Benchmark for (C4H4N2)(C6H2O2F4) (P-1)

Volume: calculated: r²SCAN+rVV10 9.97 Å³/atom | lab: 10.81 Å³/atom (294 K, diffraction)